Within SevenNet-l3i5 (machine-learned potential), Ni3Cu3InBi [Pm] (+0.5% (001) biaxial strain) (remark: doubtful: it relaxed to a cell whose proportions differ from the given one's by over 8%) is found to have a volume of 15 Å³ per atom.
Within PBE+D3(BJ), ordered MoSe0.5Te1.5 [P3m1] (+1.5% (0001) biaxial strain) is found to have a volume of 23 Å³ per atom.
Within DFT-PBE, rock salt NbC [Fm-3m] is found to have a volume of 11 Å³ per atom. Experimentally, it has a volume of 11.16 Å³/atom (diffraction).
Within DFT-r2SCAN, Cd2SeTe [P3m1] (at 2 GPa) is found to have a volume of 31 Å³ per atom.
Within DFT-r2SCAN, rock salt HfC is found to have a volume of 12 Å³ per atom.
Within PET-MAD-S 1.6 (machine-learned potential), Ni2SSe [P-6m2] (at 3 GPa) is found to have a volume of 14 Å³ per atom.
Within DFT-PBEsol, ordered CuMnAs0.5Sb0.5 [P4mm] (remark: not the ground state) is found to have a volume of 15 Å³ per atom.
TiCd [P4/nmm] was studied in DFT-PBE, where its volume equals 19 Å³ per atom. In experiments on TiCd (P4/nmm), the volume is 18.88 Å³/atom (diffraction).
rhombohedral Sb [R-3m] (uniaxial strain ∥ [1-100]: -1.5%) was studied in DFT-r2SCAN, where its volume equals 31 Å³ per atom. When unstrained Sb (R-3m) is measured, the volume is 29.96 Å³/atom (4 K, diffraction).
TiTaO4 [Cmmm] (-1% biaxial strain in the (100) plane) was studied in DFT-PBEsol, where its volume equals 11 Å³ per atom.
PbZnSe2 [P3m1] was studied in rVV10, where its volume equals 31 Å³ per atom.
Within DFT-PBE, SnPbTeSe [P1] is found to have a volume of 32 Å³ per atom.
Within PBE+D3(BJ), W2MoReTe8 [Pm] is found to have a volume of 25 Å³ per atom.
Within PET-OMat-S (machine-learned potential), ordered Ge0.5Sn0.5S0.5Se0.5 [R3m] (-1% (0001) biaxial strain) is found to have a volume of 25 Å³ per atom.
HgPb2Sn [Cm] (at p = 3 GPa) was studied in DFT-PBEsol, where its volume equals 26 Å³ per atom.
Within rev-vdW-DF2, CdSn3O4 [P4mm] is found to have a volume of 18 Å³ per atom.